HSE06+D3 predicts that monoclinic ZrICl (space group P21/m) has a calculated direct band gap of 0.83 eV, a calculated density of 5.53 g/cm^3 and an E_compound − E_competing phases of 84 meV per atom.
HSE06 predicts that tetragonal titanium tin oxide TiSnO4 (space group I-4m2) has a calculated direct band gap of 4.34 eV.
HSE06 gives orthorhombic K-Bi compound KBi (space group P212121) a calculated direct band gap of 0.94 eV.
r²SCAN+rVV10 predicts that LiH2AsO4 (space group Ama2) has a calculated direct band gap of 4.56 eV.
HSE06 gives tetragonal FeSrAsH (space group P4/nmm) a calculated direct band gap of 1.24 eV.
r²SCAN predicts that trigonal rubidium beryllium fluoride RbBe2F5 (space group P31m) has a calculated direct band gap of 7.75 eV.
HSE06 gives wurtzite CdS a calculated direct band gap of 2.19 eV. Experiment gives it a band gap of 2.42 eV (wurtzite, at Γ).
r²SCAN+rVV10 gives cubic AgSbO3 (space group Fd-3m) a calculated direct band gap of 0.95 eV. In the lab, it shows a band gap of 2.3 eV (powder, spectroscopic ellipsometry).
HSE06 predicts that monoclinic potassium sodium vanadium oxide K2NaVO4 (space group P21/m) has a calculated direct band gap of 5.66 eV.
HSE06 gives rock-salt LaP a calculated direct band gap of 0.50 eV, a calculated density of 5.09 g/cm^3 and an E_compound − E_competing phases of -221 meV per atom. Measurements on it find a density of 5.18 g/cm³ (cubic).
HSE06 gives KNi2S3 (space group R-3m) a calculated direct band gap of 1.49 eV.
r²SCAN gives monoclinic sodium titanium oxide Na2Ti6O13 (space group C2/m) a calculated direct band gap of 3.46 eV. As measured, it has a band gap of 3.5 eV (powder).
HSE06 predicts that monoclinic lithium beryllium palladium bromide LiBePdBr5 (space group P21/m) has a calculated direct band gap of 2.28 eV.
HSE06 gives orthorhombic GeSi2C3 (space group Cmc21) a calculated direct band gap of 3.24 eV.
r²SCAN gives tetragonal sodium mercury fluoride NaHgF3 (space group P42/mmc) a calculated direct band gap of 3.34 eV.
HSE06 gives rhombohedral Cs4GeI3Br3 (space group R3c) a calculated direct band gap of 4.26 eV and a calculated SOC-corrected band gap of 4.10 eV.